DFT results

tetragonal W4N3 [I4/mmm, #139] was studied in PET-OMAD-S (machine-learned potential), where its volume equals 10.9 Å^3/atom.
cubic MoZnBa2O6 [Fm-3m, #225] was studied in PET-OMat-S (machine-learned potential), where its volume equals 13.8 Å^3/atom.
NaCl-type zinc telluride was studied in r²SCAN, where its volume equals 23.6 Å^3/atom. In the lab, ZnTe (F-43m) shows a volume of 28.22 Å³/atom (diffraction).
Within GGA-PBEsol, tetragonal MoCrS6 [P4/mmm, #123] (P = 4 GPa) is found to have a volume of 22.4 Å^3/atom.
Within DFT-LDA, cubic Zr2CO [Fd-3m, #227] is found to have a volume of 12.0 Å^3/atom.
orthorhombic silica (SiO2) [Ima2, #46] was studied in GGA-PBEsol, where its volume equals 18.2 Å^3/atom. Experimentally, SiO2 (P3121) has a volume of 12.58 Å³/atom (diffraction).
Within PET-OMat-S (machine-learned potential), SbAlPAs [R3m] is found to have a volume of 27.5 Å^3/atom.
Within PET-OMat-S+D3(BJ) (machine-learned potential), GeO2 [I41/amd] is found to have a volume of 10.7 Å^3/atom. Experiment gives GeO2 (P42/mnm) a volume of 9.21 Å³/atom (diffraction).
Tb6Y4CoAl3 [P63/mmc] was studied in GGA-PBE, where its volume equals 27.0 Å^3/atom.
MoP [P-6m2] was studied in SevenNet-l3i5 (machine-learned potential), where its volume equals 14.6 Å^3/atom. In experiments on MoP (P-6m2), the volume is 14.35 Å³/atom (diffraction).
rhombohedral PbSiSb2 [R3m, #160] (P = 2 GPa) was studied in DFT-LDA, where its volume equals 27.7 Å^3/atom.
monoclinic InGa5N6 [Cm, #8] was studied in vdW-DF-C09, where its volume equals 12.3 Å^3/atom.
Within GGA-PBE, cubic Cu4ScY3 [Im-3m, #229] (-0.5% equibiaxial strain in (111)) is found to have a volume of 20.0 Å^3/atom.
Within GGA-PBE, CdAs [F-43m] is found to have a volume of 28.7 Å^3/atom.
monoclinic Si4GeSn3 [Cm, #8] (+2.4% equibiaxial strain in (001)) was studied in r²SCAN, where its volume equals 26.3 Å^3/atom.
tetragonal MgLiF2 [P4/mmm, #123] (P = 10 GPa) was studied in PET-OMAD-S (machine-learned potential), where its volume equals 11.3 Å^3/atom.
Within MEAM (force field), trigonal CoFe2Mn [P3m1, #156] is found to have a volume of 11.7 Å^3/atom.
Within GGA-PBEsol, rhombohedral GaBAs2 [R3m, #160] (+1.5% equibiaxial strain in (0001)) is found to have a volume of 18.6 Å^3/atom.
Within PBE+D3(BJ)+SOC, rock-salt cesium iodide (+3% equibiaxial strain in (001)) is found to have a volume of 60.2 Å^3/atom. Experiment gives unstrained CsI (Pm-3m) a volume of 47.62 Å³/atom (diffraction).
TiMo2TaSe8 [Pmm2] was studied in r2SCAN+rVV10, where its volume equals 21.4 Å^3/atom.
Ba2ZrTiO6 [Pmm2] (+1% biaxial strain in the (010) plane) was studied in rigid-ion Morse (force field) (remark: doubtful), where its volume equals 14.0 Å^3/atom.
NbWS2Se2 [P-6m2] (+1.5% uniaxial strain along [11-20]) was studied in GFN1-xTB (tight binding), where its volume equals 17.4 Å^3/atom.
Within Stillinger-Weber (force field), Cd5STe4 [R3m] is found to have a volume of 32.0 Å^3/atom.
Within PET-MAD-S 1.6 (machine-learned potential), Sc2GaN3 [P3m1] (P3m1 order with 17% unlike pairs) is found to have a volume of 13.3 Å^3/atom.